Ag3B6O10I (Pnma): theory against experiment

Volume
- calculated, r2SCAN meta-GGA: 13.15 Å³/atom
- expt.: 13.04 Å³/atom (293 K, diffraction)